Computed values

compound	space group	case	theory	remark	result	expt.
Ba₃CrO₆	R-3, No. 148	-	r²SCAN	-	compression modulus 85 GPa	-
alpha-CoV₂O₆	-	-	r2SCAN+U, under hydrostatic pressure	-	bulk modulus under hydrostatic pressure 32 GPa	-
Ra₈Y₄CuMo₃O₂₄	I4/mmm, No. 139	-	r2SCAN+U+rVV10	-	volume 15.2 Å³/atom	-
ScMoSi	P-62m, No. 189	(21-31) facet	r²SCAN	-	γ_surf 2.10 J/m2	-
MgZn2Te3	Cc	-	HSE06	-	calculated VBM–CBM gap 2.48 eV	-
Ti4NbN4	I4/m	-	r²SCAN	-	G-modulus 154 GPa; E-modulus 388 GPa	-
K10Co4O9	P1	-	HSE06	-	calculated VBM–CBM gap 2.94 eV	-
Mn₁₂Ge₄N₃	P4/m, No. 83	-	r²SCAN	-	compression modulus 84 GPa	-
Hf(CN₂)₂	Pbcn, No. 60	-	r2SCAN+rVV10	-	magnetic moment per atom 0.00 Bohr magnetons per atom	-
POBr₃	Pnma, No. 62	(110) facet	r2SCAN+rVV10	-	γ_surf 0.14 J/m2	-
Sc₆IrO₁₂	R-3, No. 148	-	r²SCAN	-	calculated VBM–CBM gap 0.87 eV	-
rosiaite-type CaSb₂O₆	-	-	diffusion Monte Carlo on cohesion (with LDA's fixed nodes)	-	atomisation energy per atom calculated with diffusion QMC 4.86 eV atom⁻¹	-
K₆SrBr₈	Fm-3m, No. 225	-	HSE06	-	calculated VBM–CBM gap 5.70 eV	-
gamma-CuBr	-	-	HSE06	-	calculated VBM–CBM gap 2.22 eV	band gap = 3.0 eV (approximate)
orthorhombic ZnSnN₂	Pna2₁, No. 33	(320) facet	r2SCAN+rVV10	may be polar	γ_surf 1.91 J/m2	-
scheelite-type KTcO₄	I4₁/a, No. 88	(112) facet	r²SCAN	-	γ_surf 0.21 J/m2	-
CuHfF₆	C2/m, No. 12	-	r2SCAN+U	-	mass per unit volume 4.75 g/cm^3; signed distance to the hull of all other phases (positive above) 37 meV atom⁻¹	-
La₂Al₁₇	R-3m, No. 166	-	r²SCAN	-	G-modulus 30 GPa; E-modulus 81 GPa	-
Mn₅SiB₂	I4/mcm, No. 140	-	r²SCAN	-	magnetic moment per atom 1.21 Bohr magnetons per atom	saturation moment per atom = 0.7662 μB (polycrystal, 5 K, SQUID magnetometry)
A15 Nb3Pt	Pm-3n	-	r²SCAN	-	compression modulus 216 GPa	-
K₂TeS₄	P1, No. 1	-	r2SCAN+rVV10	-	volume 30.6 Å³/atom	-
Na2Ta4O11	R-3c	-	r²SCAN	-	E_form -2.99 eV atom⁻¹	-
ZnAlAsSe	R3m, No. 160	-	r²SCAN	-	r2SCAN-calculated ε_inf 7.30	-
AlSiCN	P3m1, No. 156	-	diffusion Monte Carlo on cohesion (with LDA's fixed nodes, against r2SCAN+rVV10)	-	DMC correction to E_coh -0.13 eV atom⁻¹	-
Pb₇GeTe₈	Fm-3m, No. 225	-	HSE06	-	calculated VBM–CBM gap 0.95 eV	-
Ag4TeS5	I4/m	-	r²SCAN	-	volume 19.4 Å³/atom	-
V₈MoTc₂	C2/m, No. 12	-	r²SCAN	-	calculated VBM–CBM gap 0.00 eV	-
RaHfO₃	Pm-3m, No. 221	(110) facet	r²SCAN	-	γ_surf 1.50 J/m2	-
CsCl-type MgPd	-	-	r²SCAN	-	mass per unit volume 6.91 g/cm^3; signed distance to the hull of all other phases (positive above) -78 meV atom⁻¹; atomization energy per atom 3.62 eV atom⁻¹; Fermi-level density of states 0.40 per eV per atom	-
SrBeF₄	P2₁/c, No. 14	-	r2SCAN+rVV10	-	compression modulus 62 GPa	-
Nb₃Se₂	I4/mmm, No. 139	-	r2SCAN+rVV10	-	volume 19.6 Å³/atom	-
Ga₂GeTe	I-42d, No. 122	-	r²SCAN	-	G-modulus 33 GPa; E-modulus 83 GPa	-